Simulation summary

Calculations on TiTaW (P3m1) with r2SCAN yield a density of states N(E) averaged over approximately E_F ± 0.2 eV of 1.006 states/eV per atom and an avg. Fermi velocity v_F of 3.485 10⁵ m/s.
Calculations on a neutral tellurium monovacancy (V_Te) (site 1 of 3) in a sheet of WMoSeTe3 (36-atom cell, from the pure elements) with PET-OMat-S (machine-learned potential) yield a defect formation energy of 2.51 eV.
Calculations on Mo substituting for Si in A15 V3Si (Pm-3n) (1 in 8) with PBEsol yield an energy of substitution of 1.71 eV.
With HSE06, we obtain for a (010) surface slab of Ba2InPbP (about 10 Å thick (on the ordered crystal's own axes), with Al for the outermost In) a valence band maximum below the vacuum level of 3.30 eV.
With HSE06, we obtain for a tungsten dopant on a vanadium site (W_V) in α-copper(II) orthovanadate (P-1, #2) (1 in 4) (remark: doubtful) a theoretical widest DOS gap near the Fermi level E_F of 0.590 eV. In the lab, undoped Cu3V2O8 (P-1) shows a band gap of 2.18 eV (powder, diffuse reflectance).
Calculations on Ni substituting for Pd in L12 Pd3Sn (Pm-3m) (1 in 24) with SevenNet-l3i5 (machine-learned potential) yield an energy of substitution of 0.48 eV.
Calculations on BaCaCu2Si2 (P-3m1) with SevenNet-l3i5 (machine-learned potential) yield a Hill shear modulus of 25.06 GPa, an E_Hill of 66.31 GPa, a C11 of 105.2 GPa, a C12 of 51.61 GPa, a C13 of 46.48 GPa and a C33 of 73.42 GPa.
Calculations on the (11-20) surface of Zr2SbP (P63/mmc) (9.5 Å film) with vdW-DF-cx yield a theoretical E_g of 0.00 eV.
With DD-PBE0, we obtain for Ba2ZnO3 (C2/c, #15) a theoretical widest DOS gap near the Fermi level E_F of 5.132 eV and a theoretical energy of the lowest unoccupied state relative to the highest occupied state of 5.132 eV.
With PBEsol, we obtain for a (110) film of WIr2Ga (about 10 Å thick, with Al for the outermost Ga) an average distance from each atom to its closest neighbor of 2.594 Å, a distance between the outermost atomic planes of 8.535 Å and a distance from a substituted site to the nearest host atom in the film of 2.630 Å.
Calculations on Mg3HfAu4 (P4/mmm, #123) with PET-OMAD-S (machine-learned potential) (remark: without LO-TO splitting) yield a top zone-centre optical mode of 268 cm^-1.
With HSE12s, we obtain for CaAuZn3 (C2/c, #15) a density of states N(E) averaged over approximately E_F ± 0.4 eV of 0.387 states/eV per atom.
With PBEsol+DMFT, we obtain for the (100) surface of CoNi3 (Imm2) (3.7 Å film) a max. long-lived d moment (PM state) of 1.698 Bohr magnetons, an instantaneous d-shell moment (maximum over sites) of 1.902 Bohr magnetons and a QP mass enhancement of 4.063.
With PBEsol, we obtain for the TbNi2B2C (100) surface (I4/mmm, #139) (5.2 Å film) a net spin moment of 0.99 μB per atom.
Calculations on the (001) facet of sodium rhenate(VII) (I4_1/a, #88) (11.5 Å film) with HSE06@PBE yield a theoretical E_g of 5.17 eV.
With HSE06, we obtain for the HfTiMoNi (110) surface (P4mm, #99) (9.0 Å film) (remark: doubtful: it includes the strain energy of another functional's geometry) a surface energy of 2.19 J/m^2.
With PBEsol, we obtain for neutral iron on the aluminum site (Fe_Al) (14-fold site) in ZrFe4Al8 (C2/m, #12) (26-atom cell, from the pure elements) (remark: doubtful: it relaxed to a cell whose proportions differ from the given one's by over 8%) a defect formation energy of 0.86 eV.
Calculations on S substituting for O in double perovskite Sr2AlTaO6 (Fm-3m) (1 in 24) with SCAN+rVV10 yield a theoretical widest DOS gap near the Fermi level E_F of 3.595 eV and a theoretical energy of the lowest unoccupied state relative to the highest occupied state of 3.595 eV.
Calculations on a rhenium dopant on a manganese site (Re_Mn) in Mn3Al10 (P6_3/mmc, #194) (1 in 6) with HSE06 (remark: doubtful: it includes the strain energy of another functional's geometry) yield an energy of substitution of -1.58 eV.
With LDA, we obtain for the NbPtSi (010) surface (Pnma, #62) (7.6 Å film) a WF of 4.62 eV.
Calculations on the Pb4SnSe2Te3 (010) surface (Imm2, #44) (12.6 Å film) with PET-OMat-S (machine-learned potential) yield a surface energy of 0.08 J/m^2.
Calculations on RuAsTe (P21/c) with LDA (remark: doubtful: it includes the strain energy of another functional's geometry) yield a formation energy per atom of -0.43 eV atom⁻¹.
Calculations on a neutral sulfur monovacancy (V_S) (site 2 of 2) in CsScS2 (R3m, #160) (28-atom cell) with r2SCAN (remark: doubtful: the moment doesn't fit the electron count, so bands are partly filled on this k-mesh) yield a total magnetic moment per cell of 1.107 Bohr magnetons and a highest spin moment of any atom of 0.083 Bohr magnetons.
Calculations on PdPtSi2 (Pmn21) with PBEsol yield a bulk modulus B_0 of 184 GPa.
With LDA, we obtain for Ca2Ir2Al3 (C2/m, #12) (remark: doubtful: it includes the strain energy of another functional's geometry) a formation energy per atom of -0.71 eV atom⁻¹.
With HSE06, we obtain for the KNaCd2Sb2 (11-20) surface (P-3m1, #164) (4.8 Å film) an E_vac − E_CBM of 2.69 eV.
With r2SCAN, we obtain for HfTi5AlC3 (R3m, #160) a density of states N(E) averaged over approximately E_F ± 0.4 eV of 0.466 states/eV per atom.
Calculations on a palladium dopant on a rhodium site (Pd_Rh) (11-fold site) in ZrRh5Si (P4/mmm, #123) (1 in 20) with r2SCAN+rVV10 yield a density of states N(E) averaged over approximately E_F ± 0.4 eV of 0.779 states/eV per atom.
Calculations on the Na2Nb2Se3S (11-20) surface (P3m1, #156) (7.0 Å film) with PBEsol yield a valence band maximum below the vacuum level of 3.50 eV.
With r2SCAN, we obtain for Sb4O7 (P-1, #2) a D_calc of 6.145 g cm⁻³, an average distance from each atom to its closest neighbor of 1.989 Å, a lattice constant a of 6.611 Å, a lattice constant b of 7.384 Å, a c of 7.396 Å and a mean interatomic distance between antimony and its 3 nearest neighbouring atoms of 2.027 Å.
Calculations on a neutral germanium monovacancy (V_Ge) (site 4 of 4) in Sn5Ge7 (P2, #3) (24-atom cell) with MS0 yield a density of states N(E) averaged over approximately E_F ± 0.4 eV of 0.252 states/eV per atom.
With r2SCAN+rVV10, we obtain for neutral arsenic on the gallium site (As_Ga) (site 1 of 6) in Ga8As5Sb3 (Pmm2, #25) (32-atom cell) a theoretical energy of the lowest unoccupied state relative to the highest occupied state of 0.000 eV.